Task: estimate the vdW-DF result for the (010) surface of Ga₄Ir₂Sr₃ (C2/m) (film 6.7 angstroms in thickness).
Answer: work function 2.68 eV

Q: What does HSE06 give for B2 thorium monoantimonide?
A: The density of states within about 0.2 eV of the Fermi level is 0.829 states/eV per atom and the mean Fermi velocity is 4.883 10⁵ m/s.

Task: estimate the r2SCAN result for the (110) surface of CuNiYLa (F4̄3m) (film 9.8 angstroms in thickness).
Answer: work function 2.79 eV

Task: estimate the SOGGA result for Sn₃Ru₄Sc (I4/mmm) (remark: doubtful: it includes the strain energy of another functional's geometry).
Answer: formation energy -0.41 eV/atom

Q: What does PET-OMat-S (machine-learned potential) give for a neutral H interstitial in Ba5Sr4 (I4/mmm) (27-atom cell, Ba-rich)?
A: The formation energy is -0.59 eV.

Q: What does r2SCAN+D3(BJ) give for a B dopant on a Si site in SiSSe (C2/m) (sublattice concentration 1/12)?
A: The lattice constant a is 11.37 Å, the lattice constant b is 5.639 Å, the lattice constant c is 5.544 Å, the mean distance from the doped site to its 4 nearest neighbours is 2.003 Å and the change in volume per atom is -1.708 %.

Q: What does PET-MAD-S 1.6 (machine-learned potential) give for Pd₂LiAu₄ (Immm)?
A: The bulk modulus is 118 GPa.

Q: What does r2SCAN give for a Co dopant on a Nb site in RhNb (P4/mmm) (sublattice concentration 1/16)?
A: The lattice constant a is 2.842 Å, the lattice constant c is 3.825 Å, the mean distance from the doped site to its 12 nearest neighbours is 2.692 Å and the change in volume per atom is -1.179 %.

Q: What does MACE-MPA-0 (machine-learned potential) give for Hf₄CN (Cmmm)?
A: The formation energy is -0.99 eV/atom.

Task: estimate the HSE06 result for the (112̄0) surface of calcium zinc oxysulfide (P6₃mc) (film 3.7 angstroms in thickness).
Answer: calculated smallest direct gap 4.258 eV
In experiments on bulk CaZnOS (P63mc), the band gap is 3.7 eV (experimental value quoted from Sambrook et al. 2007).

Q: What does r2SCAN+D3(BJ)-ATM give for Se substituting for S (site 5 of 8) in CdHg2Zn5S8 (P3m1) (1 in 24)?
A: The substitution energy is 0.33 eV.

Q: What does PET-OMAD-S (machine-learned potential) give for the (112̄0) surface of ZnLaSi (P6̄m2) (film 10.4 angstroms in thickness)?
A: The surface energy is 1.08 J/m2.

Task: estimate the r2SCAN result for a neutral vacancy on the vanadium sublattice (9-fold site) in V₃Te₂ (I4/mmm) (25 atoms/cell).
Answer: density of states within about 0.4 eV of the Fermi level 0.728 states/eV per atom

Task: estimate the PBEsol result for the (110) surface of IrKCs₂F₆ (Fm3̄m) (film 12.8 angstroms in thickness).
Answer: calculated band gap 2.02 eV

Q: What does PBEsol give for the (100) surface of SiGe (C2) (7.9-Å-thick slab passivated with hydrogen)?
A: The electron affinity is 3.40 eV.

Task: estimate the HISS result for the (110) surface of RuNb₅ (P4/mmm) (film 4.5 angstroms in thickness).
Answer: work function 4.43 eV